{"compound": "GaAsSe", "space_group": "R-3m", "method": "DFT-HSE06", "computed least direct gap [eV]": 0.97}
{"compound": "HfSr4N4", "space_group": "#2", "method": "DFT-HSE06", "computed least direct gap [eV]": 1.88}
{"compound": "hexagonal perovskite NiBaO3", "method": "r2SCAN+U", "computed least direct gap [eV]": 2.00}
{"compound": "InDyI3Br", "space_group": "#7", "method": "DFT-HSE06", "remark": "4f levels left out", "computed least direct gap [eV]": 3.22, "computed band gap with spin-orbit coupling [eV]": 3.04}
{"compound": "Hf2ON2", "space_group": "#165", "method": "DFT-HSE06", "computed least direct gap [eV]": 3.75, "computed band gap with spin-orbit coupling [eV]": 3.62, "density [g/cm³]": 10.60, "energy above competing phases [meV/atom]": 101}
{"compound": "Ga2AuAgTe4", "space_group": "#82", "method": "HSE06+D3", "computed least direct gap [eV]": 0.90, "density [g/cm³]": 6.86, "energy above competing phases [meV/atom]": 12}
{"compound": "garnet-type Sm3Li3Te2O12", "method": "DFT-HSE06", "remark": "4f levels left out", "computed least direct gap [eV]": 5.46, "computed band gap with spin-orbit coupling [eV]": 5.46}
{"compound": "Zn2InNS2", "space_group": "Imm2", "method": "DFT-HSE06", "computed least direct gap [eV]": 2.00, "computed band gap with spin-orbit coupling [eV]": 1.99}
{"compound": "In4S3", "space_group": "#12", "method": "DFT-HSE06", "computed least direct gap [eV]": 1.91}
{"compound": "CdAg2GeTe2Se2", "space_group": "#5", "method": "DFT-HSE06", "computed least direct gap [eV]": 0.79, "computed band gap with spin-orbit coupling [eV]": 0.63}
{"compound": "cubic antiperovskite BiSr3N", "method": "DFT-HSE06", "computed least direct gap [eV]": 0.94, "observed": "band gap 0.89 eV (powder, diffuse reflectance)"}
{"compound": "BiTlTe2", "space_group": "#166", "method": "rev-vdW-DF2", "computed least direct gap [eV]": 0.36}